Crystal	Space group	System	Functional	Remark	Result	experiment
BN	#216	under uniaxial strain of +3% in the [111] direction	GFN1-xTB (tight binding)	-	calculated band gap E$_g$ 8.6 eV	unstrained BN (cubic, F-43m): band gap = 6.0 eV
CdI$_2$	-	two-dimensional structure	HSE06	-	calculated band gap E$_g$ 3.5 eV	-
Fe3TlS3	P63/m	-	GGA-PBE	-	net spin moment 0.9 Bohr magnetons per atom	-
SnVS2Te2	P-6m2	-	LDA	doubtful: it includes the strain energy of another functional's geometry	enthalpy of formation -0.3 eV atom⁻¹	-
V$_2$NbN$_3$	#164	-	GGA-PBEsol	-	average volume per atom 9 A^3/atom	-
Ga$_5$AlN$_6$	#157	+1.5% (0001) biaxial strain	r²SCAN	-	calculated direct gap E$_g$,dir 2.559 eV	-
demicheleite-(Br) (BiSBr)	#62	-3% (100) biaxial strain	PET-OMAD-S+D3(BJ) (machine-learned potential)	-	average volume per atom 24 A^3/atom	unstrained BiSBr (Pnma): volume = 26.00 Å³/atom (diffraction)
Ti4Al2CN	P-3m1	-	GGA-PBEsol	-	average volume per atom 13 A^3/atom	-